Calculated properties

| crystal | space group | case | theory | remark | result | experiment |
|---|---|---|---|---|---|---|
| tetragonal HfSnSi₂O₈ | I-4m2 | +3% biaxial strain in the (110) plane | DFT-PBE | - | cell volume per atom 11 Å3/atom | - |
| TiVO4 | Cmmm | +4.5% uniaxial strain along [001] | optB88-vdW | - | DOS near E_F (about ±0.2 eV) 0.627 states/eV per atom; spin polarization near the Fermi level 99.97 %; largest atomic spin magnetic moment 0.975 μ_B | - |
| cubic Nb₆AlAs | Pm-3 | - | PET-OMAD-S (machine-learned potential) | - | VRH shear modulus G 64.35 GPa; Young's modulus E in the Hill approximation 168.9 GPa; c11 256.8 GPa; c12 97.15 GPa; c44 55.68 GPa; Poisson's ratio (Voigt–Reuss–Hill average) 0.313 | - |
| InGaCdO4 | R3m | - | RPBE | - | cell volume per atom 14 Å3/atom | - |
| tetragonal ZnGeSe₂ | P4mm | - | rVV10 | - | formation energy -0.1 eV atom⁻¹ | - |
| orthorhombic In₂AlPAs₂ | Imm2 | - | GW (G0W0@PBE) | - | computed electronic band gap 1.2 eV | - |
| Sb₂Se₂Te | - | 2D sheet, -1.5% biaxial strain in its plane | DFT-PBE | - | strain energy 3.560 meV/atom; mean in-plane stress (σ_xx + σ_yy)/2 (negative in compression) -1.313 N/m | - |
| K2PbCdCl6 | P4/mmm | - | DFT-PBEsol | without LO-TO splitting | maximum zone-center phonon frequency (no LO-TO splitting) 271 cm⁻¹ | - |
| monoclinic CoNi₃Ge₄ | Pm | - | DFT-r2SCAN | - | DOS near E_F (about ±0.2 eV) 0.306 states/eV per atom | - |
| orthorhombic ordered Sn₀.₅Ge₀.₅ | F222 | -1.2% biaxial strain in the (100) plane | GFN1-xTB (tight binding) | - | strain energy 3.841 meV/atom; mean biaxial stress (tension positive) -2.621 GPa | - |
| CuAu-type In₀.₅Ga₀.₅P | - | +1.5% uniaxial strain along [110] | DFT-PBEsol | - | lowest ω_opt(Γ) (< 0 if imaginary) 79.40 cm⁻¹ | - |
| PbBi6Te10 | R-3m | -0.75% biaxial strain in the (0001) plane | PBE+D3(BJ) | - | cell volume per atom 33 Å3/atom | unstrained PbBi6Te10 (R-3m): volume = 33.75 Å³/atom (diffraction) |
| monoclinic TaNb₂VO₁₀ | Pm | -1% uniaxial strain along [100] | DFT-PBEsol | - | strain energy 1.092 meV/atom; stress along the uniaxial loading direction (positive for tension) -2.395 GPa | - |
| tetragonal NaMgAs | P4/nmm | +1.5% uniaxial strain along [001], other dimensions held | HSE06@PBE | - | computed smallest valence-to-conduction band gap at the same k-point 1.554 eV | - |
| monoclinic Pt₃PdGe₂Si₂ | Pm | at 2 GPa | DFT-r2SCAN | - | computed electronic band gap 0.0 eV | - |
| SnSi7C8 | Cm | +1.5% shear strain between [001] and [010] | HSE06@PBE | - | computed electronic band gap 2.5 eV | - |
| trigonal BaCd₂P₂ | P-3m1 | -1.6% biaxial strain in the (0001) plane | HSE06@PBE | - | computed electronic band gap 1.4 eV | unstrained BaCd2P2 (P-3m1): band gap = 1.46 eV (powder, photoluminescence) |
| monoclinic InGa₅P₃As₃ | Cm | - | PBEsol+D3(BJ) | - | harmonic mean of the directional hole effective masses 0.152 m₀ | - |
| monoclinic AuInCl₄ | C2/m | - | PBE+D3 | - | formation energy -0.8 eV atom⁻¹ | - |
| monoclinic ordered ZnSn₀.₅Ge₀.₅N₂ | Pc | - | DFT-PBE | - | harmonic mean of the directional hole effective masses 0.273 m₀ | - |
| hexagonal PtAg | P6₃/mmc | - | DFT-PBEsol | - | crystal density 16.09 g/cm3; average distance from each atom to its closest neighbor 2.770 Å; cell length a 2.770 Å; length of lattice vector c 9.411 Å; average nearest-neighbor distance at the 12-coordinate Pt site 2.807 Å | - |
| rhombohedral LuTlSSe | R3m | - | DFT-PBE | doubtful | crystal density 7.556 g/cm3; cell length a 4.026 Å; length of lattice vector c 23.03 Å; average nearest-neighbor distance at the 6-coordinate Lu site 2.770 Å | - |
| monoclinic ordered CdS₀.₂₅Se₀.₅Te₀.₂₅ | Cm | - | PET-MAD-S 1.6 (machine-learned potential) | without LO-TO splitting | maximum zone-center phonon frequency (no LO-TO splitting) 258 cm⁻¹ | - |
| SnSSe | C2 | C2 order | DFT-PBEsol | - | cell volume per atom 29 Å3/atom | - |
| trigonal CrVSb₂ | P-3m1 | - | DFT-PBEsol | - | DOS near E_F (about ±0.2 eV) 0.885 states/eV per atom; avg. Fermi velocity v_F 2.470 10⁵ m/s; spin polarization near the Fermi level 41.12 %; largest atomic spin magnetic moment 2.526 μ_B | - |
| trigonal Na₆S₅O | P3 | - | DFT-PBEsol | doubtful | harmonic mean of the directional hole effective masses 2.311 m₀ | - |
| anatase-type SnO₂ | I4₁/amd | - | SCAN | - | cell volume per atom 14 Å3/atom | SnO2 (P42/mnm): volume = 11.92 Å³/atom (diffraction) |
| fluorite-type PtSn₂ | - | - | DFT (LDA) | - | DOS near E_F (about ±0.2 eV) 0.341 states/eV per atom; VRH shear modulus G 27.96 GPa; Young's modulus E in the Hill approximation 77.55 GPa; c11 159.8 GPa; c12 91.41 GPa; c44 24.42 GPa | - |
| tetragonal In₃P₂As | I-4m2 | - | DFT-PBE | - | formation energy -0.2 eV atom⁻¹ | - |
| tetragonal GaSe | I4/mcm | -2.4% uniaxial strain along [110] | DFT-PBEsol | - | strain energy 2.339 meV/atom; stress along the uniaxial loading direction (positive for tension) -1.351 GPa | - |
| tetragonal SrPbRu₂O₆ | I-42m | +1% biaxial strain in the (110) plane | optB88-vdW | - | computed electronic band gap 0.0 eV | - |
| rhombohedral ordered Sc₀.₅In₀.₅N | R-3m | - | DFT-PBE | - | computed smallest valence-to-conduction band gap at the same k-point 2.378 eV | - |